Computed values

Formula, Space group, System, Theory, Remark, Result, lab value
Ti4S3O3, C2, -, DFT-PBEsol, -, lattice constant a 5.299 angstrom; b lattice parameter 10.23 angstrom; unit-cell parameter c 5.304 angstrom; D_calc 4.004 g/cm³; mean distance to the closest neighbouring atom 2.127 angstrom; angle between the a and c axes of the conventional cell 104.6 degrees, -
rutile SnO2, -, +0.75% biaxial strain in the (100) plane, HISS, without LO-TO splitting, highest phonon wavenumber at q = 0 (without LO–TO splitting) 809 cm^-1, "unstrained SnO2 (rutile (cassiterite), P42/mnm): highest zone-centre phonon = 773 cm⁻¹ (Raman)"
tetragonal Mg2CuInSe4, I-42m, -, DFT-PBEsol, -, elastic constant C13 46.71 GPa; elastic constant C33 68.81 GPa; elastic constant C44 24.52 GPa; Hill-averaged Poisson ratio 0.352; polycrystalline longitudinal elastic wave velocity v_l 4.166 km/s; polycrystalline transverse sound velocity 1.989 km/s, -
trigonal ordered MgSe0.5Te0.5, P3m1, -1.5% biaxial strain in the (0001) plane, DFT-PBEsol, -, strain energy per atom 2.786 meV atom⁻¹; direction-averaged in-plane stress σ_ip (positive for tension) -1.014 GPa, -
tetragonal NbNi2Cu, P4/mmm, on the lattice of NbIr2Cu, DFT-PBEsol, -, net magnetic moment μ 0.42 μB per atom, -
tetragonal TaCoRh2, P4/mmm, -, DFT-PBEsol, -, DOS within ~0.2 eV of E_F 0.675 states/eV per atom; average electron speed at the Fermi level 4.009 10⁵ m/s; isotropic shear modulus μ (Hill approximation) 159.8 GPa; VRH-averaged elastic modulus E 403.9 GPa; elastic constant C11 434.9 GPa; elastic constant C12 198.9 GPa, -
monoclinic CaGe3S4, Pm, +1.2% biaxial strain in the (010) plane, DFT (LDA), "doubtful: the cells may differ in a second way, such as a distortion that only some of them made, so their differences needn't come from the stated change", V/N 19.8 Å^3/atom, -
monoclinic GeClBr, C2/m, at 2 GPa, rVV10, -, lowest zone-center optical phonon frequency (negative if imaginary) 50.09 cm^-1, -